Simulation summary

Q: What does r2SCAN give for hexagonal TaP (tantalum monophosphide) in P-6m2 (constrained to the MoP lattice)?
A: The ab-plane electron-phonon resistivity at room temperature is 20.31 μΩ·cm, the c-axis ρ_e-ph at room temperature is 9.135 μΩ·cm, the electron-phonon coupling parameter is 0.081 and the electronic mean free path ℓ at room temperature is 30.29 nm.
Experimentally, unstrained TaP (I41md) has a resistivity of 77.98 μΩ cm (single crystal, in the basal plane, 300 K, dc transport in a PPMS).

Task: estimate the PET-OMAD-S (machine-learned potential) result for cubic BaHg in Pm-3m.
Answer: bulk modulus B_0 27 GPa